Computed values

| Compound | Space group | System | Theory | Result | measured |
|---|---|---|---|---|---|
| L10 AgPd | - | - | PBEsol | elastic tensor component C13 138.1 GPa; elastic tensor component C33 197.5 GPa; elastic tensor component C44 75.74 GPa; Drude plasma energy ħω_p averaged over directions 6.868 eV; bare in-plane plasma frequency ωp,ab 7.063 eV; unscreened plasma frequency along c 6.460 eV | - |
| AlInSc₂N₄ | R3m, #160 | - | PBEsol | elastic tensor component C13 99.20 GPa; elastic tensor component C33 439.2 GPa; elastic tensor component C44 120.8 GPa; polycrystalline Poisson's ratio ν (Hill average) 0.238; longitudinal acoustic velocity (polycrystalline average) 8.429 km/s; vt (polycrystal) 4.943 km/s | - |
| Sr₂N | R3̄m, #166 | - | PBE | elastic tensor component C13 4.27 GPa; elastic tensor component C33 42.42 GPa; elastic tensor component C44 2.32 GPa; polycrystalline Poisson's ratio ν (Hill average) 0.320 | - |
| Al₂AgTi | P6̄m2, #187 | - | r²SCAN | elastic tensor component C13 67.79 GPa; elastic tensor component C33 231.6 GPa; elastic tensor component C44 71.29 GPa; Drude plasma energy ħω_p averaged over directions 3.846 eV; bare in-plane plasma frequency ωp,ab 4.451 eV; direction-averaged ρλ 17.22 10⁻¹⁶ Ω m² | - |
| Sn₂CuAu | P3̄m1, #164 | - | r²SCAN | elastic tensor component C13 59.81 GPa; elastic tensor component C33 168.4 GPa; elastic tensor component C44 41.94 GPa; Drude plasma energy ħω_p averaged over directions 7.896 eV; bare in-plane plasma frequency ωp,ab 8.285 eV; unscreened plasma frequency along c 7.054 eV | - |
| MoVC | P3m1 | on the lattice of TaVC | PBEsol | elastic tensor component C13 83.35 GPa; elastic tensor component C33 335.0 GPa; elastic tensor component C44 93.01 GPa; Drude plasma energy ħω_p averaged over directions 4.881 eV; bare in-plane plasma frequency ωp,ab 4.660 eV; unscreened plasma frequency along c 5.295 eV | - |
| TaTiC₂ | P4/mmm, #123 | - | PBEsol | elastic tensor component C13 111.1 GPa; elastic tensor component C33 719.9 GPa; elastic tensor component C44 197.1 GPa; Drude plasma energy ħω_p averaged over directions 6.270 eV; bare in-plane plasma frequency ωp,ab 6.270 eV; unscreened plasma frequency along c 6.270 eV | - |
| PtAg | P4/mmm | - | r²SCAN | elastic tensor component C13 139.7 GPa; elastic tensor component C33 208.3 GPa; elastic tensor component C44 52.61 GPa; Drude plasma energy ħω_p averaged over directions 7.002 eV; bare in-plane plasma frequency ωp,ab 7.843 eV; unscreened plasma frequency along c 4.905 eV | - |
| L10 CdPd | - | - | r²SCAN | elastic tensor component C13 120.5 GPa; elastic tensor component C33 153.7 GPa; elastic tensor component C44 70.97 GPa; polycrystalline Poisson's ratio ν (Hill average) 0.354; longitudinal acoustic velocity (polycrystalline average) 4.165 km/s; vt (polycrystal) 1.978 km/s | - |
| ZrHfCN | P4/mmm, #123 | - | r²SCAN | elastic tensor component C13 109.2 GPa; elastic tensor component C33 564.9 GPa; elastic tensor component C44 182.7 GPa; Drude plasma energy ħω_p averaged over directions 6.358 eV; bare in-plane plasma frequency ωp,ab 6.216 eV; unscreened plasma frequency along c 6.633 eV | - |
| WTaN | P3m1, #156 | - | r²SCAN | elastic tensor component C13 306.0 GPa; elastic tensor component C33 401.2 GPa; elastic tensor component C44 24.17 GPa; Drude plasma energy ħω_p averaged over directions 7.207 eV; bare in-plane plasma frequency ωp,ab 6.804 eV; unscreened plasma frequency along c 7.952 eV | - |
| W₂CSi | P6̄m2, #187 | - | PBEsol | elastic tensor component C13 207.0 GPa; elastic tensor component C33 595.1 GPa; elastic tensor component C44 238.4 GPa; Drude plasma energy ħω_p averaged over directions 4.216 eV; bare in-plane plasma frequency ωp,ab 3.652 eV; unscreened plasma frequency along c 5.164 eV | - |
| hexagonal close-packed Li | - | - | PBEsol | elastic tensor component C13 4.56 GPa; elastic tensor component C33 31.38 GPa; elastic tensor component C44 4.13 GPa; polycrystalline Poisson's ratio ν (Hill average) 0.345; longitudinal acoustic velocity (polycrystalline average) 5.901 km/s; vt (polycrystal) 2.872 km/s | Li (Im-3m): longitudinal speed of sound 5.27 km/s (polycrystal, 295 K, ultrasonic pulse-echo); Li (phase not stated): Poisson's ratio 0.359 (83 K), transverse speed of sound 2820 m/s (83 K) |
| ordered Mg₀.₅Zn₀.₅Se | P6₃mc, #186 | - | PBEsol | elastic tensor component C13 35.96 GPa; elastic tensor component C33 98.78 GPa; elastic tensor component C44 15.85 GPa; polycrystalline Poisson's ratio ν (Hill average) 0.339; longitudinal acoustic velocity (polycrystalline average) 4.393 km/s; vt (polycrystal) 2.168 km/s | - |
| InPd₂Au | P3̄m1, #164 | in the unit cell of AuAg₂In | PBEsol | elastic tensor component C13 63.03 GPa; elastic tensor component C33 140.4 GPa; elastic tensor component C44 23.31 GPa; Drude plasma energy ħω_p averaged over directions 5.588 eV; bare in-plane plasma frequency ωp,ab 5.787 eV; unscreened plasma frequency along c 5.169 eV | - |
| anatase TiO₂ | - | - | PBEsol | elastic tensor component C13 148.8 GPa; elastic tensor component C33 192.2 GPa; elastic tensor component C44 45.29 GPa; polycrystalline Poisson's ratio ν (Hill average) 0.364; longitudinal acoustic velocity (polycrystalline average) 8.272 km/s; vt (polycrystal) 3.830 km/s | TiO2 (phase not stated): transverse speed of sound 5.13 km/s (298 K); TiO2 (rutile, P42/mnm): Poisson's ratio 0.27 (isotropic average), longitudinal speed of sound 9.2 km/s (polycrystal) |
| Al₂RuNi | P4/mmm, #123 | - | LDA | elastic tensor component C13 139.0 GPa; elastic tensor component C33 356.2 GPa; elastic tensor component C44 125.3 GPa; polycrystalline Poisson's ratio ν (Hill average) 0.264; longitudinal acoustic velocity (polycrystalline average) 7.082 km/s; vt (polycrystal) 4.013 km/s | - |
| AlB2-type TaB₂ | P6/mmm, #191 | - | PBEsol | elastic tensor component C13 210.6 GPa; elastic tensor component C33 487.8 GPa; elastic tensor component C44 230.2 GPa; polycrystalline Poisson's ratio ν (Hill average) 0.226; longitudinal acoustic velocity (polycrystalline average) 6.993 km/s; vt (polycrystal) 4.160 km/s | - |
| Ag₃Ti | P4/mmm, #123 | - | PBEsol | elastic tensor component C13 106.4 GPa; elastic tensor component C33 157.3 GPa; elastic tensor component C44 60.36 GPa; Drude plasma energy ħω_p averaged over directions 5.379 eV; bare in-plane plasma frequency ωp,ab 5.702 eV; unscreened plasma frequency along c 4.665 eV | - |
| wurtzite AlN | P6₃mc, #186 | - | PBEsol | elastic tensor component C13 107.2 GPa; elastic tensor component C33 357.4 GPa; elastic tensor component C44 110.8 GPa; polycrystalline Poisson's ratio ν (Hill average) 0.253; Vickers hardness (empirical model) 18.02 GPa; longitudinal acoustic velocity (polycrystalline average) 10.54 km/s | C13 98.9 GPa (single crystal, ultrasonic pulse-echo), C33 395 GPa (hexagonal, single crystal, 298 K), C44 118 GPa (hexagonal, single crystal, 298 K), Poisson's ratio 0.24 (ceramic), Knoop hardness 11.8 GPa (ceramic), longitudinal speed of sound 11 km/s |
| ordered Ta₀.₅Nb₀.₅C | P3̄m1, #164 | - | PBEsol | elastic tensor component C13 192.9 GPa; elastic tensor component C33 654.4 GPa; elastic tensor component C44 140.2 GPa; Drude plasma energy ħω_p averaged over directions 4.731 eV; bare in-plane plasma frequency ωp,ab 4.349 eV; unscreened plasma frequency along c 5.414 eV | - |
| wurtzite CdS | - | - | PBEsol | elastic tensor component C13 45.39 GPa; elastic tensor component C33 95.71 GPa; elastic tensor component C44 15.01 GPa; polycrystalline Poisson's ratio ν (Hill average) 0.371; longitudinal acoustic velocity (polycrystalline average) 4.188 km/s; vt (polycrystal) 1.893 km/s | C13 51 GPa, C33 93.8 GPa (hexagonal, class 6mm), C44 15 GPa (greenockite, 298 K), Poisson's ratio 0.364 (isotropic average of measured elastic constants), longitudinal speed of sound 4.5 km/s (single crystal, 300 K, piezoelectrically active mode), transverse speed of sound 1.84 km/s (wurtzite) |
| ZnCaC₂O₆ | R3̄, #148 | - | PBEsol | elastic tensor component C13 69.89 GPa; elastic tensor component C33 113.9 GPa; elastic tensor component C44 38.71 GPa; polycrystalline Poisson's ratio ν (Hill average) 0.326; longitudinal acoustic velocity (polycrystalline average) 6.683 km/s; vt (polycrystal) 3.393 km/s | - |
| Mo2AsB | P-6m2 | - | PBEsol | elastic tensor component C13 179.1 GPa; elastic tensor component C33 505.5 GPa; elastic tensor component C44 192.2 GPa; Drude plasma energy ħω_p averaged over directions 4.151 eV; bare in-plane plasma frequency ωp,ab 3.820 eV; unscreened plasma frequency along c 4.744 eV | - |